Computed values

Crystal & Space group & Case & Theory & Remark & Result & measured \\
\hline
ThCr2Si2-type Ba-122 & - & - & PBEsol & - & lattice parameter along the a axis 3.908 Å; lattice constant c 12.34 Å & a = 3.96, c = 12.99 Å (tetragonal, 298 K) \\
(11$\bar{2}$0)-oriented AgGaSeTe surface & #156 & 3.8 Å thin film & PBEsol & doubtful: the cells may differ in a second way, such as a distortion that only some of them made, so their differences needn't come from the stated change & surface formation energy -0.06 J/m^2 & - \\
HfSnGe2Si2N8 & Pm & - & GLLB-SC & doubtful & m$_h$* (harmonic average over directions) 1.804 m₀ & - \\
ZrTi$_2$ & #191 & Y substituting for Zr, dopant: Y, 25% & PBEsol & - & electronic density of states near the Fermi level (within about 0.4 eV) 1.114 states/eV per atom & - \\
In$_3$GaPAs$_3$ & #160 & neutral vacancy on the Ga sublattice, 32-atom simulation cell & PBEsol & - & average outward displacement of the defect's nearest neighbors -0.183 Å; max. displacement of host atoms 0.794 Å & - \\
copper chromium disulfide & #160 & - & SCAN & - & maximum local spin moment 2.964 Bohr magnetons & ordered moment 2.37 μB (for Cr, by neutron diffraction) \\
ZnCdSi$_2$Bi$_4$ & #82 & - & r²SCAN+SOC & - & electronic density of states near the Fermi level (within about 0.4 eV) 0.099 states/eV per atom & - \\
Cr$_2$Se$_2$Te & #160 & two-dimensional crystal, 1L & LDA & doubtful & VBM depth below vacuum 5.40 eV & - \\
IrPdGe & P4/nmm & neutral Pd vacancy, 24-atom cell & PBE & - & max. displacement of host atoms 0.224 Å & - \\
Ca$_2$AsCl & #156 & neutral vacancy on the Cl sublattice, biaxial ε$_∥$ = +1.5%, (0001) plane in the ordered lattice's basis, cell size 36 atoms & PBEsol & - & average outward displacement of the defect's nearest neighbors 0.024 Å; max. displacement of host atoms 0.073 Å & - \\
B20 PtAl & #198 & neutral H interstitial defect, 32-atom cell, chemical potentials of the pure elements & r2SCAN & doubtful: it includes the strain energy of another functional's geometry & E$_{form}$ 0.82 eV & - \\
(0001)-oriented hexagonal close-packed germanium surface & - & 7.5 Å thin film & PBEsol & - & work function φ 4.37 eV & Ge (Fd-3m): work function 4.6 eV (photoelectric) \\
ZrSeS$_2$ & - & vanadium substituting for Zr (next to 4 S and 4 Se) in a sheet, 1 out of 8 & PBEsol & doubtful & VBM depth below vacuum 5.16 eV & - \\
(0001)-oriented A-type lanthana surface & - & 6.0 Å thin film & PBEsol & - & average nearest-neighbor distance 2.409 Å; slab thickness d between the centres of the outermost atoms 4.158 Å; minimum distance between any two atoms 2.337 Å & - \\
TaWS$_2$Se$_2$ & #187 & Sc substituting for Ta, 1 out of 4 & PBE+D3(BJ) & - & electronic density of states near the Fermi level (within about 0.4 eV) 0.292 states/eV per atom & - \\
(110)-oriented BaSrF$_2$Cl$_2$ surface & #74 & 6.5 Å thin film & PBE+D4 & - & calculated band gap E$_g$ 5.04 eV & - \\